Computed values

| Compound | Space group | System | Method | Volume [Å³ per atom] | expt. |
|---|---|---|---|---|---|
| SrHfSi3O9 | P-6c2 | - | PBEsol | 13.6 | - |
| ordered CdSe$_{0.5}$Te$_{0.5}$ | R$\bar{3}$m | - | PBE | 26.2 | - |
| CuIn$_{2}$O$_{4}$ | Fd$\bar{3}$m | - | MACE-MPA-0 (machine-learned potential) | 13.2 | CuIn2O4 (I4/mmm): volume 13.51 Å³/atom (diffraction) |
| B32 lithium aluminide | - | ε$_{biax}$ = -0.75% in the (001) plane | revPBE | 16.3 | - |
| Hg4Se3Te | Cm | - | LAK | 33.1 | - |
| ScAl$_{3}$O$_{6}$ | R3 | - | PBE | 9.5 | - |
| Ba$_{2}$Bi | I4/mmm | ε$_{biax}$ = +2% in the (001) plane | PET-OMAD-S (machine-learned potential) | 44.5 | - |
| TaInS$_{2}$ | P$\bar{6}$m2 | - | PET-OMAD-S (machine-learned potential) | 20.1 | - |
| güggenite (MgCu$_{2}$O$_{3}$) | - | - | PBEsol | 9.9 | volume 9.94 Å³/atom (diffraction) |
| B1 magnesium monosulfide | - | - | optB88-vdW | 17.7 | volume 17.61 Å³/atom (diffraction) |
| ordered EuS$_{0.5}$Te$_{0.5}$ | P4/mmm | uniaxial strain ε = +2% along [001] | PBE | 30.6 | - |
| Sb2Te3 | R-3m | - | PET-MAD-S 1.6+D3(BJ) (machine-learned potential) | 32.9 | volume 31.24 Å³/atom (diffraction) |